## phosphorus pentabromide (PBr5) (space group #57)
GGA-PBEsol results
computed largest spacing between adjacent energy levels near the Fermi level: 1.834 eV
computed energy gap between occupied and unoccupied states: 1.834 eV

## wolframite-type indium vanadate, Ge_In, 1 out of 4
PBE0 results
computed largest spacing between adjacent energy levels near the Fermi level: 3.485 eV
computed energy gap between occupied and unoccupied states: 3.485 eV
net spin magnetic moment per cell: 1 μ_B
max. atomic spin moment m_s: 0.833 μ_B

## Cd2Hg2S3Se (space group #6), P_Se, 1 out of 4
HSE06 hybrid DFT results
computed largest spacing between adjacent energy levels near the Fermi level: 0.791 eV
computed energy gap between occupied and unoccupied states: 0.000 eV

## InGaAlAs3 (space group C2), Sb substituting for As (next to 1 Al, 1 Ga and 2 In), 1 in 18
DD-r2SCANH results
computed largest spacing between adjacent energy levels near the Fermi level: 1.370 eV
computed energy gap between occupied and unoccupied states: 1.370 eV

## ScNiF5 (space group C2/c)
WC results
remark: not the ground state; doubtful
computed largest spacing between adjacent energy levels near the Fermi level: 1.802 eV

## β-bismuth niobate, Sb_Bi (6-fold site), 1 out of 4
r2SCAN meta-GGA results
computed largest spacing between adjacent energy levels near the Fermi level: 2.879 eV
computed energy gap between occupied and unoccupied states: 2.879 eV
measured: BiNbO4 (P-1): optical gap 3.36 eV (at an unstated temperature, by diffuse reflectance, on a polycrystal)

## triclinic copper tungstate, Ta_W, 1 out of 4
PBE0-1/3 results
remark: not the ground state; doubtful
computed largest spacing between adjacent energy levels near the Fermi level: 2.809 eV
measured: undoped CuWO4 (P-1): band gap 2.3 eV

## BaSbAsO6 (space group #149), H_i^{×}, cell size N_atoms = 27
HSE06 hybrid DFT results
computed largest spacing between adjacent energy levels near the Fermi level: 2.459 eV
computed energy gap between occupied and unoccupied states: 1.626 eV
net spin magnetic moment per cell: 1 μ_B
max. atomic spin moment m_s: 0.200 μ_B